{"compound": "Al₃Ga₃N₅P", "space_group": "No. 156", "system": "-1% uniaxial strain along [1-100]", "method": "PET-MAD-S 1.6 (machine-learned potential)", "atomic volume [Å³ per atom]": 12.0}
{"compound": "B₄Co₃Hg₃O₁₂", "space_group": "No. 146", "method": "PBE+U", "atomic volume [Å³ per atom]": 12.8}
{"compound": "monoclinic O₂Zr", "space_group": "No. 14", "system": "+1.5% biaxial strain in the (001) plane", "method": "rigid-ion Morse (force field)", "atomic volume [Å³ per atom]": 12.0, "lab value": "unstrained O2Zr (P21/c): volume 11.88 Å³/atom (diffraction)"}
{"compound": "Ga5AlP5As", "space_group": "Cm", "system": "-0.5% biaxial strain in the (001) plane", "method": "LDA", "atomic volume [Å³ per atom]": 20.1}
{"compound": "Br₄Si", "space_group": "No. 14", "method": "PET-MAD-S 1.6+D3(BJ) (machine-learned potential)", "atomic volume [Å³ per atom]": 33.2, "lab value": "volume 33.91 Å³/atom (147 K, diffraction)"}
{"compound": "S₇SeTaW₃", "space_group": "No. 156", "method": "rev-vdW-DF2", "atomic volume [Å³ per atom]": 18.8}
{"compound": "Mg₃P₂", "space_group": "No. 224", "system": "+0.75% biaxial strain in the (111) plane", "method": "PBE", "atomic volume [Å³ per atom]": 22.1, "lab value": "unstrained Mg3P2 (Pn-3m): volume 20.75 Å³/atom (diffraction)"}
{"compound": "OSbTa", "space_group": "No. 14", "method": "MACE-MPA-0 (machine-learned potential)", "atomic volume [Å³ per atom]": 18.2}
{"compound": "CMoV", "space_group": "No. 156", "system": "+1% biaxial strain in the (11-20) plane", "method": "PBE", "atomic volume [Å³ per atom]": 11.9}
{"compound": "HfMo₂P₆Sr", "space_group": "No. 28", "system": "+1% biaxial strain in the (001) plane", "method": "PET-OMAD-S (machine-learned potential)", "atomic volume [Å³ per atom]": 17.4}
{"compound": "Al₃AsP₂", "space_group": "No. 156", "system": "-0.8% biaxial strain in the (0001) plane", "method": "MACE-MPA-0 (machine-learned potential)", "atomic volume [Å³ per atom]": 21.3}
{"compound": "SrZrRu6Si4", "space_group": "P6/mmm", "method": "PBEsol", "atomic volume [Å³ per atom]": 15.8}
{"compound": "ordered Cd₀.₂₅Hg₀.₇₅Te", "space_group": "No. 8", "method": "Stillinger-Weber (force field)", "atomic volume [Å³ per atom]": 33.8}
{"compound": "ZnSiN2", "space_group": "P3m1", "system": "at 4.5 GPa", "method": "PET-OMAD-S (machine-learned potential)", "atomic volume [Å³ per atom]": 10.2}
{"compound": "CMn₆PbSn₃", "space_group": "No. 194", "method": "PBE", "atomic volume [Å³ per atom]": 16.1}
{"compound": "CCaO₃", "space_group": "No. 160", "method": "PBE", "atomic volume [Å³ per atom]": 11.9, "lab value": "CCaO3 (R-3c): volume 12.27 Å³/atom (diffraction)"}
{"compound": "ordered Ge₀.₂₅Si₀.₇₅O₂", "space_group": "No. 5", "system": "-1.6% uniaxial strain along [100]", "method": "rigid-ion Morse (force field)", "atomic volume [Å³ per atom]": 14.2}
{"compound": "CaHfO₆SrTa", "space_group": "No. 82", "method": "PBEsol", "atomic volume [Å³ per atom]": 12.8}
{"compound": "HgPbSe₂", "space_group": "No. 187", "method": "PBE+D3(BJ)", "atomic volume [Å³ per atom]": 33.8}
{"compound": "ordered Cd₀.₇₅Hg₀.₂₅S₀.₇₅Se₀.₂₅", "space_group": "No. 156", "method": "BLYP", "atomic volume [Å³ per atom]": 29.0}
{"compound": "Cs₂N₂SZn₃", "space_group": "No. 191", "method": "LDA", "atomic volume [Å³ per atom]": 27.2}
{"compound": "ordered Cd₀.₅Zn₀.₅Te", "space_group": "No. 156", "method": "r2SCAN+D3(BJ)", "atomic volume [Å³ per atom]": 31.0}
{"compound": "Br₂GeLa₂", "space_group": "No. 166", "method": "MACE-MPA-0+D3(BJ) (machine-learned potential)", "atomic volume [Å³ per atom]": 34.0}
{"compound": "LiCr3O8", "space_group": "Pnnm", "system": "-1% uniaxial strain along [001]", "method": "r²SCAN", "remark": "not the ground state", "atomic volume [Å³ per atom]": 11.6}
{"compound": "BaPbSn2Se6", "space_group": "P4/mmm", "method": "PBEsol", "atomic volume [Å³ per atom]": 28.8}
{"compound": "O₃SrTi", "space_group": "No. 38", "method": "SevenNet-0+D3(BJ) (machine-learned potential)", "atomic volume [Å³ per atom]": 12.0, "lab value": "O3SrTi (Pm-3m): volume 11.85 Å³/atom (diffraction)"}
{"compound": "F₃LiMn", "space_group": "No. 148", "system": "-0.5% biaxial strain in the (11-20) plane", "method": "PET-OMat-S (machine-learned potential)", "atomic volume [Å³ per atom]": 11.7}
{"compound": "MoP₃TaW", "space_group": "No. 8", "method": "r²SCAN", "atomic volume [Å³ per atom]": 14.9}
{"compound": "AuCuSn₂", "space_group": "No. 148", "system": "-1% biaxial strain in the (0001) plane", "method": "LDA", "atomic volume [Å³ per atom]": 19.7}
{"compound": "Cs₂O₁₇Ti₆V₂", "space_group": "No. 12", "method": "PBE+U", "atomic volume [Å³ per atom]": 14.4}
{"compound": "Hf2SnGeO8", "space_group": "Immm", "system": "-0.8% biaxial strain in the (001) plane", "method": "r2SCAN+rVV10", "atomic volume [Å³ per atom]": 11.4}
{"compound": "Pt", "space_group": "Fm-3m", "method": "PBE", "atomic volume [Å³ per atom]": 15.6, "lab value": "volume 15.09 Å³/atom (diffraction)"}